DFT-PBEsol run on RbLiRhF6 in P312 finished: cell volume per atom = 16.2 Å^3/atom
DFT-PBEsol run on Pb2HgSnTeSe3 in #6, pressure: 6 GPa finished: calculated Eg = 0.00 eV
EAM (force field) run on Co3Ag3Cu in Cm finished: VRH shear modulus G = 35.68 GPa, polycrystalline Young's modulus (Hill) = 98.51 GPa, Poisson's ratio from the Hill-averaged bulk and shear moduli = 0.380, longitudinal sound velocity vl (polycrystalline) = 4.400 km s⁻¹, speed of sound (shear waves, polycrystal) = 1.934 km s⁻¹, θD^el = 269.6 K
hybrid DFT (HSE06) run on BaMgIn3 in I-4m2, at 1 GPa finished: calculated Eg = 0.00 eV
DFT-PBEsol run on IrNi6Au in #123 finished: net magnetic moment μ = 0.34 μB per atom
MACE-MPA-0 (machine-learned potential) run on NpP in Fm-3m finished: cell volume per atom = 22.1 Å^3/atom
MACE-MPA-0 (machine-learned potential) run on TiRuNiSi3 in Pm finished: lowest zone-centre optic mode frequency (negative when imaginary) = 75.29 cm-1
r2SCAN+SOC run on Hf3Nb3Pt2 in Pmm2, -4.5% uniaxial strain along [010] finished: average DOS within approximately ±0.2 eV of the Fermi level = 0.571 states/eV per atom, E_strain = 38.77 meV atom⁻¹, applied uniaxial stress (σ > 0 for tension) = -15.57 GPa
hybrid DFT (HSE06) run on CoRu5Sn6 in #12, (001) plane strained biaxially by -1.2% finished: average DOS within approximately ±0.4 eV of the Fermi level = 0.373 states/eV per atom, spin polarisation near the Fermi level = -32.81 %, largest local magnetic moment (spin contribution) = 2.020 Bohr magnetons
vdW-DF-cx run on Zr2CrAg in #123, (001) plane strained biaxially by -1% finished: average DOS within approximately ±0.2 eV of the Fermi level = 1.035 states/eV per atom, mean Fermi velocity ⟨vF⟩ = 3.005 10⁵ m/s
r2SCAN+D3(BJ) run on SbTeSe4 in #15 finished: E_f = -0.09 eV per atom
SevenNet-l3i5 (machine-learned potential) run on W2Mo5 in #139 finished: VRH shear modulus G = 54.64 GPa, polycrystalline Young's modulus (Hill) = 153.9 GPa, elastic stiffness constant C11 = 382.9 GPa, elastic stiffness constant C12 = 228.3 GPa, elastic stiffness constant C13 = 230.9 GPa, elastic stiffness constant C33 = 384.0 GPa
r2SCAN+D3(BJ) run on C8H10ClN3O in #2, pressure: 1 GPa finished: cell volume per atom = 9.3 Å^3/atom; vs experimental value: C8H10ClN3O (P-1) at ambient pressure: volume 10.06 Å³/atom (150 K, diffraction)
r2SCAN+rVV10 run on ScTi2B6 in #191 finished: E_f = -1.07 eV per atom
LDA (VWN) run on NiAs-type IrSn in #194, +1.5% biaxial strain in (11-20), no Poisson relaxation finished: average DOS within approximately ±0.2 eV of the Fermi level = 0.410 states/eV per atom, mean Fermi velocity ⟨vF⟩ = 7.430 10⁵ m/s
SevenNet-0 (machine-learned potential) run on Li7Cu in #225 finished: lowest zone-centre optic mode frequency (negative when imaginary) = 84.21 cm-1
HSE06+D3 run on CaSrP2Te3Se3 in #1 finished: crystal density = 4.245 g/cm³, average nearest-neighbor distance = 2.437 Å, a-axis length = 7.057 Å, length of lattice vector b = 7.189 Å, lattice parameter c = 8.126 Å, average of the 6 shortest interatomic distances from the Sr site = 3.240 Å
DFT (r2SCAN) run on bismuth tantalate (BiTaO4) in #13, keeping the InTaO4 lattice finished: VRH shear modulus G = 32.86 GPa, polycrystalline Young's modulus (Hill) = 88.73 GPa, Poisson's ratio from the Hill-averaged bulk and shear moduli = 0.350, longitudinal sound velocity vl (polycrystalline) = 3.714 km s⁻¹, speed of sound (shear waves, polycrystal) = 1.783 km s⁻¹
optB88-vdW run on ZrTi2S in #63 (remark: doubtful: it includes the strain energy of another functional's geometry) finished: E_f = -0.96 eV per atom
PET-MAD-S 1.6 (machine-learned potential) run on Ta2NbIr3In3 in #38 finished: E_f = -0.31 eV per atom
DFT-PBEsol run on CaTiBr6 in R-3 finished: median photon energy hν for optical transitions = 4.052 eV
rev-vdW-DF2 run on Hf2TaS2Se4 in P3m1 finished: E_f = -1.26 eV per atom
hybrid DFT (HSE06) run on BeSnPSb in #9, keeping the BeSnPAs lattice finished: calculated Eg = 0.34 eV
DFT-PBEsol run on Si4SO7 in R3 finished: crystal density = 3.914 g/cm³, average nearest-neighbor distance = 1.781 Å, a-axis length = 7.174 Å, lattice parameter c = 7.321 Å, average of the 7 shortest interatomic distances from the Si site = 2.060 Å
hybrid DFT (HSE06) run on CoTi2S4 in C2/m (remark: doubtful: it includes the strain energy of another functional's geometry) finished: E_f = -1.20 eV per atom
DFT-PBEsol run on neptunium trifluoride (NpF3) in #194 finished: net magnetic moment μ = 1.00 μB per atom
DFT (r2SCAN) run on Ti10Mn8FeCo in #139 (remark: doubtful: the cells may be in different spin or electronic states, so their differences needn't come from the stated change) finished: E_f = -0.12 eV per atom
DFT-PBEsol run on Pb2SeTe in #227 finished: cell volume per atom = 30.8 Å^3/atom
PET-OMat-S (machine-learned potential) run on Ta3Zr2CN4 in #156 finished: B0 = 263 GPa
DFT-PBEsol run on CrWTiHf2N5 in #44 finished: cell volume per atom = 10.1 Å^3/atom
HISS run on Sr2YScPd4Zn4 in #12 finished: cell volume per atom = 22.0 Å^3/atom
DFT (r2SCAN) run on Co4AgRu5 in P4/mmm, -2% uniaxial strain along [100] (remark: doubtful) finished: largest local magnetic moment (spin contribution) = 1.411 Bohr magnetons, E_strain = 4.023 meV atom⁻¹, applied uniaxial stress (σ > 0 for tension) = -5.494 GPa